DFT results

CdGaAsS (R3m, No. 160); HSE; volume: 24.1 Å³/atom
Bi2S3 (P-3m1, No. 164); r2SCAN+rVV10; volume: 26.5 Å³/atom; vs expt.: Bi2S3 (Pnma): volume 25.11 Å³/atom (diffraction)
W2Be2SiC4 (P3m1, No. 156); HSE; volume: 9.0 Å³/atom
Na5B6C6 (P-31m, No. 162); r²SCAN; volume: 9.9 Å³/atom